First-principles data

Compound	Space group	Functional	Remark	Result	measured
B6GdNb2	P6/mmm, No. 191	DFT (r2SCAN)	-	formation energy per atom -0.76 eV atom⁻¹	-
FeB-type hafnium monoboride	Pnma, No. 62	DFT (r2SCAN)	-	density 12.18 g cm⁻³; cohesive energy Ec 7.10 eV atom⁻¹; electronic DOS g(EF) 0.377 per eV per atom	density 12.19 g/cm³ (orthorhombic)
Al2MoO6Pt	Cmmm, No. 65	DFT (r2SCAN)	-	mean atomic volume 9.6 Å³ per atom	-
LiGa2SbO6	P1	r2SCAN+U	-	computed minimum direct energy gap 2.89 eV	-
dolomite CaMg(CO3)2	R-3	hybrid DFT (HSE06)	-	total magnetic moment per atom 0.00 μB/atom	-
Ni2Te3Zr	P2_1/m, No. 11	r2SCAN+rVV10	-	computed bandgap 0.00 eV	-
germanium diselenide	Fdd2, No. 43	r2SCAN+rVV10	-	bulk modulus B0 21 GPa	-
CoF4Li2	P1, No. 1	DFT (r2SCAN)	the magnetic order is undecided	maximum magnetic moment on an individual atom 2.58 Bohr magnetons; net magnetization 0.24 T; energy advantage of parallel spin alignment over the best alternative arrangement -8 meV per magnetic atom	-
VNiAs	Pnma	DFT-PBE	-	density 7.80 g cm⁻³; decomposition energy (negative if stable) -7 meV/atom; cohesive energy Ec 4.77 eV atom⁻¹; electronic DOS g(EF) 0.48 per eV per atom	-
rubidium aluminate	P2/m, No. 10	DFT (r2SCAN)	-	computed minimum direct energy gap 4.42 eV	-
CCo2Ga2Mn4	I4/mmm, No. 139	DFT (r2SCAN)	-	density 7.51 g cm⁻³; cohesive energy Ec 4.17 eV atom⁻¹; electronic DOS g(EF) 0.40 per eV per atom	-
AsPdSc	F-43m, No. 216	r2SCAN with spin-orbit coupling	-	ΔSO (r2SCAN+SOC) 0.196 eV; r²SCAN spin-splitting energy ΔE at the VBM 0.000 meV; r2SCAN spin splitting at the conduction band minimum 1 meV; Rashba parameter at the conduction band minimum (r2SCAN) 0.08 eV Å; single-axis share of the spin texture at the conduction band minimum in r²SCAN 50 %	-
Li2Mg5Ni3O10	P-1	DFT (r2SCAN)	-	formation energy per atom -2.21 eV atom⁻¹	-
Co5Pt	P-62m, No. 189	DFT-PBE	-	maximum magnetic moment on an individual atom 1.80 Bohr magnetons; net magnetization 1.45 T; abs(P(EF)) 67 %; energy advantage of parallel spin alignment over the best alternative arrangement 152 meV per magnetic atom	-
CsAsF6	P3m1	PBE0	-	computed minimum direct energy gap 9.22 eV; density 3.07 g cm⁻³; decomposition energy (negative if stable) 7 meV/atom	-
Rb2HfO3	C2/m	DFT (r2SCAN)	-	total magnetic moment per atom 0.00 μB/atom	-
KPt2S6Sc	P-31m, No. 162	hybrid DFT (HSE06)	-	computed minimum direct energy gap 2.49 eV	-
barium hexafluoroplumbate	R-3m, No. 166	r2SCAN0	-	mean atomic volume 15.6 Å³ per atom	volume 15.08 Å³/atom (diffraction)
CCsO4Pb	C2, No. 5	DFT (r2SCAN)	-	formation energy per atom -1.47 eV atom⁻¹	-
Ag2GaInTe4	I-4, No. 82	G0W0 with spin-orbit coupling	-	computed bandgap 0.99 eV	AgGa0.5In0.5Te2 (alloy, I-42d): band gap 1.16 eV (film, 295 K, optical absorption edge)
NaBa4Sb3O12	Im-3m	DFT-PBE	-	formation energy per atom -2.10 eV atom⁻¹	-
Tl2CuPS4	C2	DFT (r2SCAN)	the crystal is unstable	−ΔE_rxn for O2 uptake 5.76 eV per molecule	-
F5MnNa	Immm, No. 71	hybrid DFT (HSE06)	-	computed minimum direct energy gap 3.97 eV; density 2.93 g cm⁻³	-
Li2Mn6Na3P6	Cmm2, No. 35	DFT (r2SCAN)	-	mean atomic volume 18.5 Å³ per atom	-